DFT results

Q: What does PBEsol give for tetragonal NaBa₄CuC₂O₁₀ [I4̄2m] (external pressure of 6 GPa) (remark: without LO-TO splitting)?
A: The highest Γ-point phonon frequency is 1456 cm⁻¹.

Q: What does PBEsol give for cubic scandium tungsten oxide Sc₃WO [Pm3̄m] (remark: without LO-TO splitting)?
A: The highest Γ-point phonon frequency is 457 cm⁻¹.

Task: estimate the r²SCAN+D3(BJ) result for rhombohedral SrCdAsI [R3̄m] (under biaxial strain of +1% in the (0001) plane) (remark: without LO-TO splitting).
Answer: highest Γ-point phonon frequency 181 cm⁻¹

Q: What does PBEsol give for tetragonal titanium zinc antimonide TiZn₅Sb [P4/mmm] (remark: without LO-TO splitting)?
A: The highest Γ-point phonon frequency is 257 cm⁻¹.

Task: estimate the PET-MAD-S 1.6+D3(BJ) (machine-learned potential) result for rhombohedral Sb₄S₃SeTe₂ [R3m] (applied [112̄0]–[11̄00] shear of +3.6%) (remark: without LO-TO splitting).
Answer: highest Γ-point phonon frequency 266 cm⁻¹

Q: What does PBEsol give for triclinic yttrium zirconium oxide YZr₄O₉ [P1] (remark: without LO-TO splitting)?
A: The highest Γ-point phonon frequency is 647 cm⁻¹.

Q: What does HSE06+D3(BJ) give for 3R-Ta₂CS₂ (remark: without LO-TO splitting)?
A: The highest Γ-point phonon frequency is 640 cm⁻¹.

Task: estimate the PBEsol result for orthorhombic titanium oxide TiO₂ [Pmn2₁] (at the lattice parameters of HfO₂) (remark: without LO-TO splitting).
Answer: highest Γ-point phonon frequency 597 cm⁻¹
When unstrained TiO2 (rutile, P42/mnm) is measured, the highest zone-centre phonon is 826 cm⁻¹ (B2g, highest Raman-active mode).

Q: What does HSE06 give for LiZn2InSe4 [I-42m] (remark: without LO-TO splitting)?
A: The highest Γ-point phonon frequency is 368 cm⁻¹.

Task: estimate the r²SCAN result for cubic magnesium cadmium aluminum oxide MgCdAl₄O₈ [F4̄3m] (remark: without LO-TO splitting).
Answer: highest Γ-point phonon frequency 836 cm⁻¹

Task: estimate the PBEsol result for tetragonal ordered Cd₀.₅Zn₀.₅Se [I4̄2d] (remark: without LO-TO splitting).
Answer: highest Γ-point phonon frequency 217 cm⁻¹

Task: estimate the r²SCAN result for stannite Cu₂HgGeS₄ [I4̄2m] (remark: without LO-TO splitting).
Answer: highest Γ-point phonon frequency 373 cm⁻¹

Task: estimate the HSE06 result for orthorhombic Mn-Co compound MnCo [Pmma] ((001) in-plane biaxial strain of +1%, no out-of-plane cell relaxation) (remark: without LO-TO splitting).
Answer: highest Γ-point phonon frequency 305 cm⁻¹

Q: What does optB88-vdW give for CdI2-type SiS₂ [P3̄m1] (-1% [112̄0] uniaxial strain) (remark: without LO-TO splitting)?
A: The highest Γ-point phonon frequency is 555 cm⁻¹.
Experimentally, unstrained SiS2 (bulk chain structure of edge-sharing tetrahedra, Ibam) has a highest zone-centre phonon of 630 cm⁻¹ (Raman).

Task: estimate the HSE06+D3(BJ) result for triclinic BiP₃O₄F₄ [P1] (remark: without LO-TO splitting).
Answer: highest Γ-point phonon frequency 1080 cm⁻¹

Task: estimate the r²SCAN result for tetragonal strontium palladium gold silicide SrPdAuSi₂ [I4̄m2] (uniaxial strain ∥ [110]: +2.4%, transverse dimensions constant) (remark: without LO-TO splitting).
Answer: highest Γ-point phonon frequency 323 cm⁻¹

Q: What does PET-MAD-S 1.6 (machine-learned potential) give for trigonal MoSiN₂ [P3m1] (remark: without LO-TO splitting)?
A: The highest Γ-point phonon frequency is 1000 cm⁻¹.

Q: What does r²SCAN give for cubic Zr-Ni-Cu-Al compound ZrNiCuAl [F4̄3m] (under biaxial strain of +0.75% in the (001) plane) (remark: without LO-TO splitting)?
A: The highest Γ-point phonon frequency is 287 cm⁻¹.

Task: estimate the PET-MAD-S 1.6 (machine-learned potential) result for orthorhombic Nb-Zn-Ga compound Nb₂ZnGa₅ [Cmmm] (remark: without LO-TO splitting).
Answer: highest Γ-point phonon frequency 262 cm⁻¹

Q: What does SevenNet-l3i5 (machine-learned potential) give for tetragonal Cu-Ni-Ga-Al compound CuNiGaAl [P4mm] (remark: doubtful: it relaxed to a cell whose proportions differ from the given one's by over 8%; without LO-TO splitting)?
A: The highest Γ-point phonon frequency is 294 cm⁻¹.

Task: estimate the PET-OMAD-S (machine-learned potential) result for trigonal strontium ruthenium oxide SrRu₂O₆ [P3̄1m] (applied [11̄00]–[0001] shear of +0.75%) (remark: without LO-TO splitting).
Answer: highest Γ-point phonon frequency 719 cm⁻¹
In the lab, unstrained SrRu2O6 (layered hexagonal, Ru honeycomb, P-31m) shows a highest zone-centre phonon of 632.5 cm⁻¹ (powder, 300 K, polarized Raman).

Task: estimate the HSE06 result for tetragonal cobalt molybdenum silicide Co₂MoSi₃ [P4̄m2] (remark: without LO-TO splitting).
Answer: highest Γ-point phonon frequency 424 cm⁻¹

Q: What does PET-MAD-S 1.6 (machine-learned potential) give for trigonal K-Zn-Sn-Bi compound K₂ZnSnBi₂ [P3m1] (remark: without LO-TO splitting)?
A: The highest Γ-point phonon frequency is 173 cm⁻¹.

Task: estimate the PBEsol result for InAl2CNO [R-3m] (remark: without LO-TO splitting).
Answer: highest Γ-point phonon frequency 683 cm⁻¹